First-principles data

Calculations on Sc4In2O9 in P-3c1 with DFT-r2SCAN yield a bulk modulus of 185 GPa.
Calculations on NiAl2O4 (nickel aluminate) in Imma with r2SCAN+U yield a bulk modulus of 208 GPa.
Calculations on intermetallic Dy3Ni2Ga3 in Cmcm with DFT-r2SCAN yield a bulk modulus of 90 GPa.
Calculations on NiZnAl4 in I41/amd with DFT-r2SCAN yield a bulk modulus of 102 GPa.
With DFT-PBEsol, we obtain for RhCu8 in I4/mmm a bulk modulus of 181 GPa.
Calculations on zirconium aluminum carbide (Zr3Al3C5) in P6_3/mmc with DFT-r2SCAN yield a bulk modulus of 206 GPa. Measurements on Zr3Al3C5 (P63/mmc) find a bulk modulus of 202 GPa (ceramic).
Calculations on intermetallic CaPdZn in Pnma with DFT-r2SCAN yield a bulk modulus of 72 GPa.
Calculations on FeTiO3 (iron(II) titanate) in P-1 with r2SCAN+U yield a bulk modulus of 185 GPa. Experiment gives FeTiO3 (ilmenite, R-3) a bulk modulus of 170 GPa.
With DFT-r2SCAN, we obtain for α-barium diphosphate a bulk modulus of 59 GPa.
With r2SCAN+rVV10, we obtain for SbAsTeSe2 in R3m a bulk modulus of 36 GPa.
With r2SCAN+U, we obtain for Gd2Mo2O7 in I41/a a bulk modulus of 194 GPa. When Gd2Mo2O7 (Fd-3m) is measured, the bulk modulus is 151.8 GPa (powder, 295 K, synchrotron XRD in a diamond anvil cell).
With DFT-r2SCAN, we obtain for rubidium barium oxide (Rb2Ba2O3) in C2/m a bulk modulus of 32 GPa.
With r2SCAN+rVV10, we obtain for BiSb (bismuth antimonide) in R3m a bulk modulus of 38 GPa.
With DFT-r2SCAN, we obtain for stannite-type Cu2ZnSiTe4 a bulk modulus of 56 GPa.
Calculations on Ti5Ga2C3 in R-3m with DFT-r2SCAN yield a bulk modulus of 163 GPa.
Calculations on cerium thorium nitride (CeThN2) in R-3m with DFT-r2SCAN yield a bulk modulus of 138 GPa.